When the (100) surface of MgZr3 (space group Pm-3m) is calculated with the study of a molecule's splitting in DFT (r2SCAN, on a path from the gas that only a learned potential relaxed) (remark: on the Zr side of (100)), the r2SCAN activation energy for H$_2$ dissociation from the gas phase is 0 eV.
We ran r²SCAN on Li$_8$Pb$_3$(01$\bar{1}$2) (space group R$\bar{3}$m) and found that its work function Φ is 3.05 eV.
We ran r²SCAN on Pr$_2$Mn$_4$Co$_{13}$ (space group R3m) and found that its density is 8.06 g/cm³, its energy relative to the most stable decomposition products is 107 meV atom⁻¹ and its N(E$_F$) is 0.63 per eV per atom.
When Ag$_2$CdZn$_3$Ga$_2$S$_8$ (space group P1) is calculated with r2SCAN+rVV10, the compression modulus is 74 GPa.
When ZrGeO4 (space group I41/a) is calculated with HSE06, the calculated minimum direct energy gap is 5.90 eV and the bandgap calculated with spin–orbit coupling (SOC) is 5.74 eV.
When NdCd (space group Pm$\bar{3}$m) is calculated with r²SCAN, the G is 20 GPa and the modulus of elasticity in tension is 54 GPa.
We ran r²SCAN on Zr$_4$CN$_3$ (space group Cmmm) (remark: 99% if the elements aren't told apart) and found that its percentage area of the main crystallographic form in the equilibrium habit is 65 %.
When Ca3Ni4Ge4 (space group Immm) is calculated with r²SCAN, the compression modulus is 89 GPa.
We ran r2SCAN+rVV10 on NiC$_4$O$_4$ (space group Pa$\bar{3}$) and found that its density is 2.03 g/cm³, its energy relative to the most stable decomposition products is 381 meV atom⁻¹ and its atomization energy per atom is 5.90 eV atom⁻¹.
We ran r2SCAN, against HSE06's band edges on Ni in an interstitial position in Zn$_4$SeS$_3$ (space group R3m) and found that its donor level below the CBM is 1.41 eV and its deepest defect transition level, from the nearer of the VBM and CBM is 1.31 eV.
We ran RPBE on Nb2Ga5 (space group P4/mbm) and found that its H adsorption energy (RPBE) is -0.17 eV, its N adsorption energy (RPBE) is -0.45 eV and its difference in energy of adsorption (H minus N) at the GGA-RPBE level is 0.275 eV.
We ran the study of doping limits (r2SCAN+rVV10, against HSE06's band edges) on Ca$_3$MgSe$_4$ (space group Cmmm) and found that its E$_{pin}$(p-type) − E$_{VBM}$ is -0.30 eV and its n-type doping limit below the conduction band minimum is 0.16 eV.
When MnTi$_3$V$_8$O$_{28}$ (space group R$\bar{3}$) is calculated with r²SCAN, the cell volume per atom is 15.4 Å³ per atom.
When wolframite-type ScNbO$_4$ is calculated with r2SCAN+rVV10, the density is 4.84 g/cm³, the energy relative to the most stable decomposition products is -54 meV atom⁻¹ and the atomization energy per atom is 7.12 eV atom⁻¹.
When La$_{15}$InSi$_{24}$O$_{72}$ (space group P1) is calculated with HSE06, the calculated band-gap energy is 5.86 eV.
When LaCoAl$_3$Si (space group Pmma) is calculated with r²SCAN (remark: the magnetic order is undecided), the magnetic moment is 0.09 μB/atom.
We ran r²SCAN on MnAl3 (space group P-1) and found that its density is 3.69 g/cm³, its energy relative to the most stable decomposition products is 101 meV atom⁻¹ and its N(E$_F$) is 0.32 per eV per atom. Measurements on MnAl3 (phase not stated) find a density of 3.896 g/cm³ (X-ray).
When AgPtPS$_2$ (space group Cmc2$_1$) is calculated with HSE06, the cell volume per atom is 18.3 Å³ per atom.
When PtSi$_3$P$_2$ (space group P1) is calculated with r2SCAN+rVV10, the ΔH$_f$ is -0.46 eV atom⁻¹.
When Ca7Mg24SnO32 (space group Fmmm) is calculated with r2SCAN0, the cell volume per atom is 10.4 Å³ per atom.
When Hg7Cd8ReTe8S8 (space group P1) is calculated with r2SCAN+rVV10, the magnetic moment is 0.09 μB/atom.
When MgRuO$_4$ (space group P2/c) is calculated with r²SCAN, the density is 4.89 g/cm³, the energy relative to the most stable decomposition products is 43 meV atom⁻¹ and the atomization energy per atom is 4.83 eV atom⁻¹.
We ran r²SCAN on Pu$_2$Tl$_3$(001) (space group I4/mmm) and found that its E$_{surf}$ is 0.66 J/m2.
We ran r²SCAN on Sc$_2$TaC$_3$(110) (space group Immm) and found that its E$_{surf}$ is 1.92 J/m2.
We ran r2SCAN+rVV10 on Tb$_4$TeSe$_3$ (space group P6$_3$/mmc) and found that its density is 8.33 g/cm³, its energy relative to the most stable decomposition products is -3 meV atom⁻¹ and its N(E$_F$) is 0.35 per eV per atom.
We ran r²SCAN on Sc$_{20}$O$_{19}$ (space group I4/m) and found that its G is 106 GPa and its modulus of elasticity in tension is 265 GPa.
We ran vdW-DF-cx on Sb4(PO4)3(SO4) (space group Cm) and found that its calculated band-gap energy is 0.64 eV.
We ran r2SCAN+rVV10 on YPd$_3$S$_4$(221) (space group Pm$\bar{3}$n) and found that its E$_{surf}$ is 1.03 J/m2.
When VMo$_2$C$_2$ (space group R$\bar{3}$m) is calculated with r²SCAN, the density is 8.04 g/cm³, the energy relative to the most stable decomposition products is 78 meV atom⁻¹, the atomization energy per atom is 6.48 eV atom⁻¹ and the N(E$_F$) is 0.51 per eV per atom.
When the (113) surface of MnNi2 (space group P4/mmm) (slab: large) is calculated with BEEF-vdW, on RPBE's structures, the ΔE$_{ads}$ of H* (DFT, BEEF-vdW) is -0.41 eV, the ΔE$_{ads}$ of N* (DFT, BEEF-vdW) is -0.23 eV and the BEEF-vdW adsorption energy of H relative to that of N is -0.18 eV.
When Al$_{72}$PO$_{72}$N$_{23}$ (space group P3m1) (gap: HSE06) is calculated with the Bethe-Salpeter equation (on r2SCAN's bands), the BSE binding energy of the lowest singlet exciton is 0.509 eV.
When iseite (Mn$_2$Mo$_3$O$_8$) is calculated with HSE06, on the structure from r2SCAN, the high-frequency dielectric constant ε$_∞$ is 5.96. Measurements on it find an electronic permittivity of 4 (single crystal, along c, oscillator fit of polarised infrared reflectivity).